Relaxed structures from a DFT study of Y on C's site in Si2CN4 (Aea2)

They can include metastable forms and reference structures, such as a clean host or a free molecule. Learned potentials proposed many of the starting structures, and made any amorphous part.

A periodic cell (C23N96Si48Y, charge -1), relaxed in r2SCAN:
168
Lattice="0 -13.9259 0 0 0 -14.5487 10.9346 -6.963 -7.2743" pbc="T T T"
N 10.278 -17.06 -21.096
Si 8.833 -9.741 -19.596
Si 7.684 -18.12 -19.378
Si 10.405 -16.731 -19.428
N 8.111 -5.84 -19.267
N 10.731 -15.113 -19.087
C 8.195 -7.005 -18.828
N 8.888 -17.122 -18.663
N 7.505 -10.614 -18.703
N 10.251 -10.215 -18.632
N 8.363 -8.158 -18.58
Si 7.689 -11.011 -17.053
Si 8.734 -16.688 -17.001
Si 10.419 -9.783 -17
Si 4.929 -9.744 -17.007
Si 6.004 -4.105 -16.967
N 8.363 -15.058 -16.77
C 8.208 -13.858 -16.824
N 8.049 -12.665 -16.819
N 10.88 -8.17 -16.706
N 5.252 -8.104 -16.749
C 5.468 -6.922 -16.749
N 5.689 -5.737 -16.695
N 6.172 -10.683 -16.264
N 3.423 -10.101 -16.254
N 7.515 -17.648 -16.23
N 10.242 -17.07 -16.24
N 8.913 -10.113 -16.223
N 4.78 -3.148 -16.221
Si 7.672 -18.039 -14.563
Si 10.395 -16.719 -14.564
Si 0.504 -11.23 -14.581
Si 5.999 -11.062 -14.596
Si 3.234 -9.758 -14.576
Si 8.746 -9.759 -14.562
Si 4.941 -16.71 -14.543
Si 2.19 -4.087 -14.545
N 0.046 -12.783 -14.417
N 5.635 -12.697 -14.353
C 2.735 -6.921 -14.351
N 5.332 -15.088 -14.284
N 10.762 -15.093 -14.282
C 5.479 -13.892 -14.348
N 2.882 -8.119 -14.314
N 8.379 -8.13 -14.271
C 8.211 -6.938 -14.33
N 2.599 -5.722 -14.336
N 8.041 -5.743 -14.324
N 6.163 -17.686 -13.797
N 8.886 -17.081 -13.802
N 2.04 -10.737 -13.835
N 7.514 -10.721 -13.825
N 4.772 -10.105 -13.841
N 10.255 -10.115 -13.788
N 0.699 -3.73 -13.787
N 3.434 -3.147 -13.789
Si 2.176 -11.107 -12.175
Si 7.65 -11.101 -12.157
Si 4.905 -9.77 -12.163
Si 8.724 -16.737 -12.124
Si 10.384 -9.755 -12.109
Si 0.56 -4.144 -12.118
Si 6.003 -4.141 -12.127
Si 3.279 -2.793 -12.111
C 10.88 -20.85 -11.874
N 8.261 -15.136 -11.851
C 2.735 -13.911 -11.884
C 8.129 -13.937 -11.909
N 2.561 -12.721 -11.862
N 7.984 -12.741 -11.907
N 5.258 -8.141 -11.874
C 0.049 -6.972 -11.879
C 5.437 -6.952 -11.904
N 0.323 -5.801 -11.872
N 5.622 -5.761 -11.861
N 2.934 -15.1 -11.821
N 10.686 -8.115 -11.829
N 7.538 -17.764 -11.376
N 10.244 -17.049 -11.383
N 0.68 -10.735 -11.393
N 6.144 -10.71 -11.42
N 8.878 -10.175 -11.367
N 3.402 -10.143 -11.406
N 2.078 -3.771 -11.361
N 4.806 -3.162 -11.367
Si 5.939 -11.136 -9.77
Si 7.682 -18.085 -9.695
Si 4.955 -16.746 -9.689
Si 10.41 -16.704 -9.695
N 5.409 -12.739 -9.685
Si 0.503 -11.106 -9.729
Si 8.675 -9.876 -9.684
Si 3.233 -9.792 -9.732
Si 2.216 -4.142 -9.691
C 5.39 -13.936 -9.557
N 10.653 -15.045 -9.45
C 0.008 -13.929 -9.485
C 10.879 -13.861 -9.453
N 0.069 -12.721 -9.47
N 8.201 -8.214 -9.52
C 2.728 -6.967 -9.467
C 8.103 -7.017 -9.516
N 5.359 -15.133 -9.386
N 2.851 -8.167 -9.448
N 2.613 -5.767 -9.419
N 8.058 -5.811 -9.294
N 8.896 -17.128 -8.953
N 7.46 -10.872 -8.976
N 2.025 -10.77 -8.974
N 4.757 -10.147 -8.988
N 6.167 -17.739 -8.947
N 10.19 -10.108 -8.902
N 0.705 -3.784 -8.938
N 3.444 -3.182 -8.934
N 7.243 -13.122 -7.405
Si 8.76 -16.801 -7.264
Si 7.534 -11.441 -7.314
Si 2.176 -11.106 -7.294
Si 4.917 -9.824 -7.309
Si 6.005 -4.177 -7.272
Si 0.545 -4.119 -7.263
Si 3.292 -2.811 -7.262
C 7.77 -14.179 -7.165
Si 10.117 -10.072 -7.15
C 5.437 -6.997 -7.06
N 2.945 -15.107 -6.995
C 2.744 -13.919 -7.032
N 2.542 -12.731 -7.006
N 5.308 -8.192 -7.038
C 0.001 -6.937 -7.021
N 5.603 -5.801 -7.023
N 0.175 -5.745 -6.968
N 8.243 -15.252 -6.881
Y 9.141 -6.581 -6.917
N 7.576 -17.886 -6.554
N 6.112 -10.781 -6.554
N 3.391 -10.125 -6.563
N 0.667 -10.735 -6.541
N 2.061 -3.761 -6.504
N 4.817 -3.18 -6.518
N 8.909 -11.086 -6.436
N 9.478 -8.703 -6.356
Si 0.517 -11.071 -4.857
Si 6.017 -11.056 -4.859
Si 3.252 -9.755 -4.887
Si 4.959 -16.713 -4.844
Si 2.202 -4.102 -4.82
N 2.878 -8.118 -4.655
N 5.343 -15.091 -4.593
C 5.501 -13.89 -4.598
N 0.121 -12.694 -4.586
C 2.718 -6.924 -4.623
N 5.665 -12.698 -4.543
N 2.56 -5.73 -4.537
N 6.165 -17.716 -4.107
N 2.035 -10.708 -4.134
N 4.763 -10.104 -4.134
N 0.687 -3.72 -4.071
N 3.437 -3.137 -4.095
Si 2.193 -11.055 -2.449
Si 0.514 -4.074 -2.387
Si 3.266 -2.764 -2.418
N 2.916 -15.067 -2.154
C 2.745 -13.873 -2.214
N 2.599 -12.681 -2.24
N 0.153 -5.709 -2.13
N 0.711 -10.662 -1.699
N 2.039 -3.719 -1.672

A periodic cell (C23N96Si48Y, charge +1), relaxed in r2SCAN with forces of up to 0.11 eV/Å left:
168
Lattice="0 -13.9259 0 0 0 -14.5487 10.9346 -6.963 -7.2743" pbc="T T T"
N 10.258 -17.371 -21.097
Si 10.453 -16.823 -19.463
Si 7.675 -18.007 -19.422
N 10.864 -15.172 -19.352
Si 8.743 -9.699 -19.372
C 10.932 -13.964 -19.322
N 8.032 -5.712 -19.198
C 8.214 -6.901 -19.139
N 8.387 -8.089 -19.01
N 8.92 -17.07 -18.678
N 7.525 -10.701 -18.651
N 10.242 -10.126 -18.627
Si 8.763 -16.706 -17.003
Si 7.663 -11.071 -16.972
Si 10.402 -9.767 -16.957
Si 6.025 -4.126 -16.988
Si 4.904 -9.771 -16.95
C 8.217 -13.888 -16.757
N 8.418 -15.077 -16.736
N 8.016 -12.7 -16.716
N 10.8 -8.152 -16.672
N 5.192 -8.128 -16.673
C 5.436 -6.947 -16.738
N 5.671 -5.762 -16.745
N 7.532 -17.662 -16.239
N 10.265 -17.086 -16.236
N 6.144 -10.718 -16.215
N 3.385 -10.206 -16.211
N 8.877 -10.105 -16.213
N 4.777 -3.186 -16.229
Si 7.687 -18.025 -14.562
Si 10.418 -16.721 -14.566
Si 0.46 -11.594 -14.562
Si 4.913 -16.764 -14.546
Si 5.985 -11.102 -14.543
Si 3.158 -9.908 -14.519
Si 8.719 -9.743 -14.543
Si 2.147 -4.215 -14.521
N 0.136 -0.82 -14.414
N 5.176 -15.111 -14.302
N 10.807 -15.108 -14.286
C 5.426 -13.929 -14.323
C 10.931 -13.91 -14.3
N 5.661 -12.746 -14.298
C 2.539 -7.085 -14.27
C 8.221 -6.92 -14.311
N 8.067 -5.726 -14.307
N 2.703 -8.285 -14.244
N 8.39 -8.114 -14.241
N 2.354 -5.886 -14.244
N 6.174 -17.676 -13.806
N 8.909 -17.069 -13.797
N 2.01 -11.03 -13.821
N 7.493 -10.697 -13.786
N 4.724 -10.177 -13.803
N 10.239 -10.12 -13.793
N 0.681 -3.637 -13.785
N 3.426 -3.303 -13.804
Si 8.754 -16.696 -12.123
Si 2.205 -11.224 -12.109
Si 7.672 -11.062 -12.115
Si 4.912 -9.789 -12.136
Si 10.416 -9.815 -12.126
Si 0.485 -4.149 -12.139
Si 5.998 -4.125 -12.134
Si 3.227 -2.897 -12.14
N 0.065 -5.792 -11.985
N 2.81 -15.208 -11.916
C 8.262 -13.869 -11.876
N 8.089 -12.676 -11.851
N 5.268 -8.149 -11.897
C 5.463 -6.957 -11.928
N 5.67 -5.768 -11.899
N 8.448 -15.06 -11.839
C 2.693 -14.013 -11.844
N 10.89 -8.175 -11.799
N 2.581 -12.819 -11.699
N 7.505 -17.638 -11.382
N 10.26 -17.115 -11.363
N 0.698 -10.808 -11.37
N 6.167 -10.711 -11.36
N 3.409 -10.19 -11.393
N 8.896 -10.073 -11.359
N 2.022 -3.871 -11.377
N 4.755 -3.188 -11.382
Si 7.621 -17.946 -9.704
Si 10.458 -16.808 -9.669
Si 4.877 -16.676 -9.722
Si 0.542 -11.115 -9.689
Si 6.052 -11.055 -9.677
Si 3.276 -9.792 -9.721
Si 8.791 -9.683 -9.687
Si 2.181 -4.171 -9.69
N 5.17 -15.022 -9.521
C 5.485 -13.859 -9.472
N 2.912 -8.161 -9.498
N 8.729 -7.96 -9.487
C 2.732 -6.972 -9.455
C 8.221 -6.839 -9.492
N 7.843 -5.711 -9.469
C 10.926 -13.969 -9.416
C 0.012 -13.919 -9.413
N 10.911 -12.752 -9.388
N 0.16 -12.724 -9.354
N 5.806 -12.699 -9.369
N 2.554 -5.782 -9.348
N 8.91 -17.092 -8.957
N 2.064 -10.747 -8.953
N 4.798 -10.122 -8.952
N 3.386 -3.163 -8.954
N 6.135 -17.571 -8.945
N 7.566 -10.597 -8.926
N 10.367 -9.923 -8.948
N 0.67 -3.792 -8.942
N 10.923 -20.241 -7.488
Si 8.8 -16.743 -7.269
Si 2.233 -11.092 -7.284
Si 4.97 -9.738 -7.28
Si 0.514 -4.143 -7.273
Si 5.981 -4.057 -7.279
Si 3.228 -2.802 -7.275
Si 7.765 -11.011 -7.249
Si 10.495 -9.408 -7.183
C 8.383 -13.857 -7.061
C 5.474 -6.898 -7.077
N 5.624 -5.7 -7.066
N 2.81 -15.113 -7.004
N 8.609 -15.052 -7.039
C 2.711 -13.912 -7.032
N 2.598 -12.713 -6.982
N 8.175 -12.661 -7.046
N 5.329 -8.098 -7.042
N 0.119 -5.75 -6.97
N 7.49 -17.601 -6.537
N 0.706 -10.731 -6.543
N 6.21 -10.692 -6.529
N 3.456 -10.13 -6.529
N 8.936 -9.948 -6.521
N 2.025 -3.784 -6.514
N 4.751 -3.116 -6.52
Si 0.539 -11.068 -4.882
Si 6.023 -11.073 -4.859
Si 3.28 -9.791 -4.854
Si 2.184 -4.182 -4.851
Si 4.91 -16.713 -4.84
C 0.031 -13.935 -4.725
N 0.136 -12.738 -4.654
C 5.432 -13.894 -4.614
N 5.661 -12.712 -4.645
N 2.856 -8.191 -4.56
C 2.701 -6.997 -4.607
N 2.535 -5.805 -4.589
N 5.18 -15.073 -4.515
N 6.163 -17.651 -4.107
N 2.052 -10.781 -4.116
N 4.78 -10.14 -4.085
N 0.673 -3.819 -4.071
N 3.408 -3.228 -4.096
Si 2.205 -11.153 -2.449
Si 0.497 -4.187 -2.384
Si 3.256 -2.939 -2.42
C 2.834 -14.011 -2.286
N 2.663 -12.822 -2.333
N 2.705 -15.224 -2.185
N 0.003 -8.219 -2.121
Y 0.233 -0.5 -2.011
N 0.651 -11.004 -1.703
N 2.045 -3.906 -1.671

A periodic cell (C23N96Si48Y, charge +3), relaxed in r2SCAN with forces of up to 0.11 eV/Å left:
168
Lattice="0 -13.9259 0 0 0 -14.5487 10.9346 -6.963 -7.2743" pbc="T T T"
N 10.227 -17.094 -21.04
Si 7.699 -18.037 -19.399
Si 8.729 -9.733 -19.365
Si 10.421 -16.712 -19.336
N 10.845 -15.095 -19.151
C 8.244 -6.922 -19.15
N 8.143 -5.724 -19.199
N 8.36 -8.12 -19.062
N 6.177 -17.733 -18.654
N 7.524 -10.75 -18.666
N 10.254 -10.109 -18.654
N 8.895 -17.056 -18.633
Si 7.678 -11.131 -16.989
Si 4.939 -9.821 -16.975
Si 10.417 -9.798 -16.965
Si 6.043 -4.203 -16.985
Si 8.742 -16.748 -16.942
C 8.203 -13.946 -16.712
N 8.043 -12.753 -16.738
N 5.194 -8.192 -16.653
N 10.799 -8.189 -16.652
C 5.444 -7.012 -16.729
N 5.677 -5.831 -16.742
N 8.36 -15.139 -16.622
N 7.542 -17.759 -16.221
N 10.263 -17.123 -16.214
N 6.16 -10.776 -16.232
N 3.421 -10.26 -16.207
N 8.893 -10.165 -16.238
N 4.814 -3.246 -16.224
Si 6.003 -11.144 -14.556
Si 8.733 -9.809 -14.569
Si 2.211 -4.136 -14.554
Si 7.697 -18.112 -14.543
Si 4.977 -16.792 -14.547
Si 10.423 -16.774 -14.542
Si 0.549 -10.939 -14.519
Si 3.295 -9.797 -14.546
C 2.656 -6.986 -14.358
N 5.337 -15.161 -14.31
C 5.478 -13.963 -14.327
N 5.601 -12.763 -14.293
N 2.849 -8.181 -14.347
N 8.382 -8.189 -14.259
C 8.236 -6.993 -14.292
N 2.436 -5.799 -14.332
N 10.857 -15.178 -14.227
N 8.107 -5.795 -14.241
N 0.02 -13.851 -13.96
N 6.179 -17.766 -13.792
N 8.899 -17.113 -13.799
N 2.05 -10.776 -13.788
N 7.517 -10.775 -13.811
N 4.788 -10.163 -13.797
N 10.26 -10.179 -13.829
N 0.714 -3.629 -13.807
N 3.454 -3.222 -13.808
Si 10.409 -9.833 -12.177
Si 8.736 -16.715 -12.144
Si 2.208 -11.138 -12.086
Si 7.667 -11.115 -12.139
Si 4.939 -9.798 -12.118
Si 6.023 -4.173 -12.113
Si 0.53 -4.099 -12.136
Si 3.288 -2.848 -12.132
C 0.013 -6.93 -11.966
N 0.118 -5.732 -12.028
N 2.901 -15.149 -11.903
C 2.736 -13.957 -11.91
C 8.238 -13.905 -11.868
N 2.566 -12.762 -11.877
N 5.311 -8.172 -11.867
N 10.801 -8.148 -11.944
C 5.508 -6.984 -11.855
C 10.907 -6.958 -11.893
N 8.386 -15.101 -11.836
N 8.104 -12.709 -11.824
N 5.73 -5.799 -11.765
N 7.542 -17.695 -11.37
N 10.258 -17.072 -11.368
N 0.69 -10.763 -11.365
N 6.164 -10.762 -11.37
N 3.424 -10.161 -11.369
N 8.894 -10.111 -11.402
N 2.055 -3.805 -11.394
N 4.798 -3.206 -11.376
Si 7.681 -17.972 -9.698
Si 4.937 -16.761 -9.702
Si 10.391 -16.646 -9.719
Si 0.532 -11.143 -9.686
Si 6.002 -11.127 -9.694
Si 3.258 -9.812 -9.685
Si 8.733 -9.789 -9.738
Si 2.211 -4.182 -9.718
N 8.441 -8.072 -9.523
C 2.732 -7.001 -9.466
C 8.197 -6.896 -9.51
N 2.59 -5.804 -9.467
N 5.336 -15.144 -9.425
C 5.524 -13.952 -9.445
N 0.143 -12.759 -9.43
N 5.732 -12.764 -9.402
N 2.876 -8.197 -9.405
N 8.315 -5.671 -9.394
C 0.005 -0.03 -9.438
Y 10.718 -20.192 -9.165
N 6.17 -17.739 -8.952
N 7.516 -10.673 -8.95
N 10.268 -10.049 -8.982
N 0.693 -3.832 -8.969
N 3.427 -3.211 -8.963
N 8.896 -17.002 -8.94
N 2.052 -10.802 -8.939
N 4.779 -10.174 -8.946
N 10.731 -7.802 -7.446
Si 8.71 -16.653 -7.253
Si 2.207 -11.173 -7.267
Si 7.686 -11.028 -7.27
Si 4.92 -9.801 -7.273
Si 10.398 -9.733 -7.298
Si 0.543 -4.204 -7.299
Si 6.02 -4.164 -7.269
Si 3.27 -2.866 -7.286
N 2.886 -15.176 -6.993
N 8.441 -15.021 -6.976
C 2.732 -13.982 -7.011
C 8.297 -13.822 -7.02
N 8.178 -12.623 -7.012
N 5.28 -8.173 -7.007
C 0.034 -7.015 -7.019
C 5.504 -6.989 -7.037
N 0.151 -5.816 -7.012
N 5.758 -5.809 -7.019
N 2.566 -12.788 -6.946
N 7.526 -17.653 -6.528
N 0.675 -10.837 -6.508
N 6.166 -10.742 -6.527
N 3.412 -10.187 -6.516
N 8.892 -9.99 -6.537
N 2.056 -3.845 -6.537
N 4.785 -3.224 -6.533
Si 4.959 -16.773 -4.865
Si 6.009 -11.128 -4.857
Si 2.214 -4.197 -4.866
Si 0.523 -11.104 -4.836
Si 3.268 -9.815 -4.848
N 5.313 -15.144 -4.602
C 5.48 -13.95 -4.632
N 5.634 -12.754 -4.595
C 2.686 -7.018 -4.581
N 2.834 -8.215 -4.55
N 2.521 -5.823 -4.538
N 0.053 -12.723 -4.318
N 2.054 -10.827 -4.086
N 4.777 -10.171 -4.099
N 0.702 -3.768 -4.109
N 3.439 -3.229 -4.115
Si 2.209 -11.158 -2.423
Si 0.54 -4.116 -2.439
Si 3.334 -2.905 -2.447
N 3.033 -15.126 -2.219
C 2.684 -13.994 -2.181
N 2.156 -12.872 -2.075
N 0.01 -8.141 -2.087
C 0.054 -6.929 -2.148
N 0.107 -5.727 -2.138
N 0.609 -10.834 -1.694
N 2.046 -3.75 -1.682

A periodic cell (C23N96Si48Y, atomic moments summing to 0.7 μB), relaxed in r2SCAN:
168
Lattice="0 -13.9259 0 0 0 -14.5487 10.9346 -6.963 -7.2743" pbc="T T T"
N 10.673 -19.489 -21.339
N 10.258 -16.867 -21.089
Y 10.917 -20.875 -19.838
Si 7.623 -18.051 -19.389
Si 10.356 -16.68 -19.398
Si 8.787 -9.79 -19.443
N 8.665 -8.072 -19.202
C 8.172 -6.954 -19.154
N 7.856 -5.801 -19.063
N 10.608 -15.079 -18.937
N 7.513 -10.639 -18.655
N 10.273 -10.19 -18.656
N 8.873 -17.156 -18.634
Si 8.701 -16.739 -16.968
Si 7.678 -11.077 -16.995
Si 4.935 -9.769 -16.977
Si 10.428 -9.827 -16.982
Si 5.971 -4.123 -16.962
C 8.189 -13.911 -16.793
N 8.072 -12.71 -16.802
N 10.848 -8.167 -16.832
C 10.932 -6.962 -16.791
N 8.306 -15.111 -16.734
N 5.34 -8.147 -16.718
C 5.46 -6.947 -16.743
N 5.595 -5.75 -16.715
N 7.492 -17.709 -16.216
N 10.218 -17.094 -16.213
N 6.165 -10.739 -16.236
N 3.421 -10.117 -16.231
N 8.909 -10.13 -16.231
N 4.765 -3.156 -16.21
Si 6.006 -11.112 -14.562
Si 3.253 -9.787 -14.552
Si 7.657 -18.075 -14.544
Si 4.933 -16.746 -14.534
Si 10.383 -16.74 -14.533
Si 0.431 -11.096 -14.534
Si 8.742 -9.786 -14.547
Si 2.221 -4.177 -14.548
N 10.758 -15.116 -14.275
C 5.496 -13.939 -14.312
C 10.933 -13.924 -14.302
N 5.649 -12.743 -14.308
N 8.37 -8.159 -14.305
C 2.831 -6.964 -14.322
C 8.21 -6.965 -14.322
N 2.777 -5.76 -14.335
N 8.059 -5.77 -14.292
N 5.348 -15.134 -14.249
N 2.909 -8.165 -14.245
N 0.233 -1.368 -14.046
N 6.14 -17.741 -13.792
N 8.868 -17.101 -13.793
N 7.52 -10.75 -13.806
N 2.018 -10.737 -13.827
N 4.774 -10.168 -13.809
N 10.256 -10.139 -13.798
N 0.673 -4.008 -13.818
N 3.41 -3.155 -13.788
Si 2.142 -11.098 -12.17
Si 8.721 -16.758 -12.111
Si 7.674 -11.118 -12.125
Si 4.922 -9.826 -12.134
Si 10.396 -9.779 -12.115
Si 0.575 -4.197 -12.128
Si 6.011 -4.19 -12.116
Si 3.311 -2.83 -12.115
C 10.931 -20.884 -11.88
C 2.753 -13.933 -11.888
C 8.189 -13.942 -11.887
N 2.249 -12.819 -11.942
N 8.037 -12.747 -11.877
N 10.716 -8.144 -11.86
C 5.443 -7.006 -11.881
N 5.646 -5.818 -11.858
N 3.09 -15.079 -11.79
N 8.337 -15.137 -11.84
N 5.235 -8.193 -11.843
C 0.001 -6.958 -11.715
N 0.328 -5.8 -11.672
N 7.518 -17.743 -11.366
N 10.239 -17.111 -11.375
N 6.154 -10.767 -11.382
N 0.655 -10.695 -11.385
N 3.418 -10.254 -11.381
N 8.886 -10.156 -11.368
N 2.057 -3.722 -11.36
N 4.801 -3.221 -11.359
Si 7.688 -18.09 -9.683
Si 4.961 -16.764 -9.688
Si 10.397 -16.74 -9.696
Si 0.502 -11.061 -9.71
Si 5.998 -11.118 -9.702
Si 3.252 -9.811 -9.722
Si 8.745 -9.789 -9.683
Si 2.23 -4.146 -9.696
N 0.08 -12.719 -9.566
N 10.759 -15.109 -9.462
C 5.473 -13.94 -9.468
C 10.929 -13.916 -9.484
N 2.857 -8.177 -9.529
C 2.741 -6.976 -9.524
N 2.625 -5.775 -9.469
N 5.338 -15.137 -9.44
N 5.594 -12.74 -9.444
N 8.327 -8.176 -9.421
C 8.207 -6.977 -9.444
N 8.057 -5.782 -9.423
N 2.021 -10.758 -8.957
N 7.512 -10.766 -8.957
N 4.766 -10.148 -8.963
N 6.168 -17.731 -8.935
N 8.881 -17.091 -8.943
N 10.256 -10.134 -8.942
N 0.713 -3.793 -8.938
N 3.44 -3.18 -8.94
Si 8.709 -16.703 -7.273
Si 2.188 -11.101 -7.272
Si 7.68 -11.094 -7.277
Si 4.925 -9.774 -7.289
Si 10.501 -9.766 -7.252
Si 0.547 -4.146 -7.258
Si 6 -4.141 -7.259
Si 3.274 -2.813 -7.268
N 8.15 -15.122 -7.054
N 2.876 -15.117 -7.016
C 2.722 -13.922 -7.048
C 8.1 -13.918 -7.045
N 2.559 -12.728 -7.032
N 8.025 -12.717 -6.971
N 5.277 -8.143 -7.036
C 5.437 -6.948 -7.038
N 0.173 -5.769 -6.999
N 5.592 -5.754 -6.972
N 8.912 -10.143 -6.551
N 7.523 -17.729 -6.513
N 0.674 -10.746 -6.525
N 6.157 -10.717 -6.535
N 3.412 -10.136 -6.532
N 2.062 -3.784 -6.516
N 4.791 -3.149 -6.517
Si 6.007 -11.06 -4.859
Si 3.257 -9.765 -4.852
Si 4.921 -16.696 -4.841
Si 0.534 -11.102 -4.841
Si 2.209 -4.124 -4.834
N 5.292 -15.069 -4.587
C 5.487 -13.88 -4.608
N 0.211 -12.736 -4.581
N 5.688 -12.691 -4.569
N 2.897 -8.136 -4.605
C 2.741 -6.94 -4.611
N 2.59 -5.746 -4.56
N 6.13 -17.667 -4.085
N 2.044 -10.725 -4.094
N 4.776 -10.117 -4.108
N 0.692 -3.766 -4.099
N 3.414 -3.139 -4.091
Si 2.186 -11.089 -2.41
Si 0.531 -4.13 -2.418
Si 3.247 -2.791 -2.408
C 2.723 -13.903 -2.168
N 0.165 -5.761 -2.18
N 2.887 -15.096 -2.148
N 2.587 -12.705 -2.143
N 0.677 -10.731 -1.672
N 2.049 -3.785 -1.669

A periodic cell (C23N96Si48Y, charge +2, atomic moments summing to 0.6 μB), relaxed in r2SCAN with forces of up to 0.14 eV/Å left:
168
Lattice="0 -13.9259 0 0 0 -14.5487 10.9346 -6.963 -7.2743" pbc="T T T"
N 10.883 -7.703 -21.645
N 10.239 -17.36 -21.088
Si 7.67 -17.99 -19.421
Si 10.447 -16.804 -19.443
N 10.872 -15.158 -19.356
Si 8.739 -9.678 -19.362
C 10.926 -13.949 -19.335
N 8.05 -5.695 -19.222
C 8.212 -6.884 -19.141
N 8.376 -8.073 -19.003
N 8.913 -17.051 -18.673
N 7.526 -10.693 -18.66
N 10.245 -10.108 -18.634
Si 8.753 -16.701 -16.992
Si 7.665 -11.069 -16.98
Si 4.904 -9.778 -16.957
Si 10.405 -9.766 -16.955
Si 6.025 -4.138 -16.994
C 8.216 -13.885 -16.751
N 5.68 -5.778 -16.768
N 8.407 -15.075 -16.71
N 8.022 -12.696 -16.732
N 10.813 -8.158 -16.661
N 5.16 -8.134 -16.664
C 5.426 -6.958 -16.744
N 7.525 -17.668 -16.237
N 10.26 -17.08 -16.237
N 6.145 -10.72 -16.223
N 3.388 -10.235 -16.211
N 8.876 -10.101 -16.217
N 4.774 -3.202 -16.23
Si 7.688 -18.035 -14.56
Si 10.418 -16.731 -14.564
Si 5.985 -11.118 -14.553
Si 4.915 -16.779 -14.547
Si 0.476 -11.481 -14.547
Si 3.174 -9.912 -14.522
Si 8.712 -9.751 -14.545
Si 2.155 -4.234 -14.52
N 5.16 -15.124 -14.31
N 10.819 -15.126 -14.266
C 5.422 -13.945 -14.333
N 5.662 -12.762 -14.312
N 2.697 -8.298 -14.251
C 2.524 -7.1 -14.269
C 8.222 -6.93 -14.304
N 8.066 -5.736 -14.307
N 8.395 -8.123 -14.224
N 2.322 -5.903 -14.237
N 6.173 -17.686 -13.805
N 8.909 -17.077 -13.796
N 2.013 -11.036 -13.817
N 7.489 -10.714 -13.793
N 4.726 -10.194 -13.803
N 10.237 -10.139 -13.808
N 0.692 -3.61 -13.787
N 3.428 -3.321 -13.808
Si 8.752 -16.706 -12.125
Si 2.204 -11.231 -12.095
Si 7.664 -11.08 -12.123
Si 4.915 -9.793 -12.138
Si 10.41 -9.841 -12.148
Si 0.485 -4.138 -12.134
Si 5.997 -4.135 -12.132
Si 3.23 -2.907 -12.144
N 2.789 -15.216 -11.966
N 0.045 -5.776 -12.015
C 2.683 -14.023 -11.861
C 8.264 -13.882 -11.873
N 8.086 -12.69 -11.854
N 5.262 -8.153 -11.905
C 5.463 -6.963 -11.92
N 5.677 -5.775 -11.875
N 8.457 -15.072 -11.828
N 10.896 -8.196 -11.815
N 2.568 -12.83 -11.702
N 7.505 -17.645 -11.378
N 10.26 -17.13 -11.36
N 0.692 -10.806 -11.371
N 6.163 -10.72 -11.364
N 3.41 -10.198 -11.398
N 8.896 -10.088 -11.37
N 2.021 -3.874 -11.378
N 4.754 -3.193 -11.383
Si 7.616 -17.94 -9.701
Si 10.445 -16.803 -9.676
Si 4.875 -16.675 -9.723
Si 0.534 -11.118 -9.684
Si 6.044 -11.064 -9.682
Si 3.271 -9.798 -9.724
Si 8.777 -9.692 -9.709
Si 2.184 -4.179 -9.691
N 5.164 -15.02 -9.53
C 5.49 -13.861 -9.47
N 2.905 -8.169 -9.504
N 8.759 -7.961 -9.513
C 2.73 -6.979 -9.46
C 8.242 -6.838 -9.497
C 10.918 -13.975 -9.413
C 0.009 -13.923 -9.41
N 10.894 -12.758 -9.382
N 0.141 -12.726 -9.361
N 5.823 -12.705 -9.357
N 2.558 -5.789 -9.356
N 7.889 -5.705 -9.435
N 8.905 -17.084 -8.951
N 2.06 -10.755 -8.952
N 4.793 -10.128 -8.955
N 10.365 -9.93 -8.957
N 0.665 -3.812 -8.954
N 3.385 -3.166 -8.956
N 6.13 -17.577 -8.945
N 7.56 -10.588 -8.929
Si 8.778 -16.714 -7.27
Si 2.233 -11.104 -7.283
Si 7.755 -10.996 -7.252
Si 4.96 -9.733 -7.283
Si 0.513 -4.163 -7.285
Si 5.973 -4.052 -7.275
Si 3.218 -2.809 -7.277
Si 10.477 -9.467 -7.203
C 8.394 -13.83 -7.058
C 5.468 -6.893 -7.073
N 5.641 -5.698 -7.054
N 2.789 -15.125 -7.003
N 8.612 -15.026 -7.041
C 2.702 -13.923 -7.03
N 2.599 -12.722 -6.977
N 8.2 -12.631 -7.037
N 5.305 -8.09 -7.047
C 0 -6.965 -7.02
N 0.117 -5.767 -6.975
N 7.482 -17.577 -6.535
N 0.702 -10.75 -6.54
N 6.211 -10.677 -6.53
N 3.45 -10.132 -6.527
N 8.932 -9.912 -6.529
N 2.021 -3.805 -6.52
N 4.74 -3.117 -6.516
Si 0.535 -11.082 -4.882
Si 6.022 -11.073 -4.863
Si 3.274 -9.802 -4.852
Si 2.184 -4.197 -4.859
Si 4.901 -16.707 -4.836
N 5.673 -12.716 -4.66
C 0.023 -0.026 -4.744
C 5.422 -13.893 -4.612
N 0.12 -12.758 -4.638
C 2.687 -7.011 -4.599
N 2.528 -5.818 -4.581
N 5.146 -15.066 -4.495
N 2.833 -8.206 -4.548
N 6.157 -17.646 -4.109
N 2.048 -10.804 -4.111
N 4.777 -10.146 -4.088
N 0.668 -3.829 -4.076
N 3.399 -3.239 -4.091
Si 2.201 -11.166 -2.448
Si 0.5 -4.212 -2.398
Si 3.255 -2.967 -2.416
C 2.809 -14.04 -2.253
N 2.608 -12.858 -2.308
N 2.659 -15.257 -2.14
N 0.004 -8.225 -2.116
Y 0.244 -0.605 -2.116
N 0.643 -11.004 -1.692
N 2.038 -3.928 -1.669
N 0.13 -13.376 -0.257
